DFT results

## O₂Ru (P4₂/mnm)
r2SCAN results
electronic density of states near the Fermi level (within about 0.2 eV): 0.499 states/eV per atom
isotropically averaged Drude plasma energy: 3.433 eV
free-carrier plasma energy in the ab plane: 3.478 eV
ωp ∥ c: 3.341 eV
direction-averaged resistivity scaling figure of merit (ρ0λ): 14.05 10⁻¹⁶ Ω m²
resistivity–mean free path product in the basal plane: 13.74 10⁻¹⁶ Ω m²
measured: plasma energy = 5.22 eV (Drude term of Drude-Lorentz fit, bulk), plasma energy = 3.16 eV (in the basal plane, for light polarised along a, at 10 K and at room temperature, from optical reflectivity, on a single crystal)

## AlPtRhTi (I4̄m2)
PBEsol results
remark: doubtful: the average over energy may be far from the value at the Fermi level itself, and can even change the other way
electronic density of states near the Fermi level (within about 0.2 eV): 0.476 states/eV per atom

## CuSbSr (P6̄m2), cell parameters taken from SrPtSb
LDA results
electronic density of states near the Fermi level (within about 0.2 eV): 0.223 states/eV per atom
mean Fermi speed: 3.650 10⁵ m/s

## V8Rh (I4/mmm), +1.2% uniaxial strain along [001]
HSEsol results
electronic density of states near the Fermi level (within about 0.2 eV): 0.743 states/eV per atom
strain energy per atom: 1.461 meV per atom
tension-positive uniaxial stress: 3.469 GPa

## Fe3Ga (Immm), +2% uniaxial strain along [010]
LDA (VWN) results
electronic density of states near the Fermi level (within about 0.2 eV): 0.804 states/eV per atom
mean Fermi speed: 2.909 10⁵ m/s
spin polarization ratio near the Fermi energy: -26.13 %
maximum spin magnetic moment on a single atom: 2.281 Bohr magnetons
measured: unstrained Fe3Ga (Fm-3m): ordered moment = 2.18 μB (for Fe, 298 K, site D)

## Ag₂PbS₄Sr (I4̄2m)
TM results
electronic density of states near the Fermi level (within about 0.2 eV): 0.565 states/eV per atom

## HfRu₃Zr₂ (P4/mmm)
OFR2 results
electronic density of states near the Fermi level (within about 0.2 eV): 0.266 states/eV per atom

## CaMgPd₆ (P4/mmm)
PBEsol+SOC results
electronic density of states near the Fermi level (within about 0.2 eV): 0.928 states/eV per atom

## B2 RuV (Pm3̄m), +1% isotropic strain within the (110) plane
LDA results
electronic density of states near the Fermi level (within about 0.2 eV): 1.689 states/eV per atom
mean Fermi speed: 2.904 10⁵ m/s

## CaMgSi (P4/nmm)
PBEsol results
electronic density of states near the Fermi level (within about 0.2 eV): 0.126 states/eV per atom
VRH shear modulus G: 36.83 GPa
Young's modulus (Voigt–Reuss–Hill average): 89.03 GPa
C11: 104.0 GPa
C12: 16.62 GPa
C13: 31.21 GPa

## Ag5Cu (Pmmm)
r2SCAN results
electronic density of states near the Fermi level (within about 0.2 eV): 0.257 states/eV per atom
isotropically averaged Drude plasma energy: 8.975 eV
direction-averaged resistivity scaling figure of merit (ρ0λ): 8.513 10⁻¹⁶ Ω m²

## AlGe₃Ni₄ (Im3̄m)
r2SCAN+rVV10 results
electronic density of states near the Fermi level (within about 0.2 eV): 0.363 states/eV per atom

## AlOs₆Si (P4/mmm)
LDA results
electronic density of states near the Fermi level (within about 0.2 eV): 1.421 states/eV per atom

## AsSSn₂ (R3̄m), uniaxial strain ε = -3.6% along [112̄0]
LDA results
electronic density of states near the Fermi level (within about 0.2 eV): 0.470 states/eV per atom
mean Fermi speed: 7.244 10⁵ m/s
tension-positive uniaxial stress: -2.383 GPa

## Ti3Ag (Pm-3n), -1% biaxial strain in the (001) plane
LDA results
electronic density of states near the Fermi level (within about 0.2 eV): 1.268 states/eV per atom

## LaRuSn₃ (I4mm)
LDA results
electronic density of states near the Fermi level (within about 0.2 eV): 0.433 states/eV per atom

## C40 TaSi2 (P6422)
WC results
electronic density of states near the Fermi level (within about 0.2 eV): 0.351 states/eV per atom

## Bi₂Ni (C2/m)
PBEsol results
electronic density of states near the Fermi level (within about 0.2 eV): 0.454 states/eV per atom

## AlNbPd (P6₃/mmc)
rSCAN results
electronic density of states near the Fermi level (within about 0.2 eV): 0.662 states/eV per atom

## AlNi₃YZn (P2/m), cell parameters taken from CaNi₃ZnAl
PBEsol results
electronic density of states near the Fermi level (within about 0.2 eV): 0.698 states/eV per atom
isotropically averaged Drude plasma energy: 4.798 eV
direction-averaged resistivity scaling figure of merit (ρ0λ): 10.54 10⁻¹⁶ Ω m²

## GeInLa₂ (P4/mmm)
r2SCAN results
electronic density of states near the Fermi level (within about 0.2 eV): 0.673 states/eV per atom

## Sc3Zn4Si2 (P-62m)
vdW-DF-cx results
electronic density of states near the Fermi level (within about 0.2 eV): 0.361 states/eV per atom

## Cu3Au-type Ir₃Ti, -1% isotropic strain within the (111) plane
HSE06 results
electronic density of states near the Fermi level (within about 0.2 eV): 0.478 states/eV per atom
mean Fermi speed: 5.857 10⁵ m/s
strain energy per atom: 7.193 meV per atom
mean in-plane normal stress in the tension-positive convention: -8.395 GPa

## HfIn₄Sc₃ (I4/mmm)
optB88-vdW results
electronic density of states near the Fermi level (within about 0.2 eV): 0.995 states/eV per atom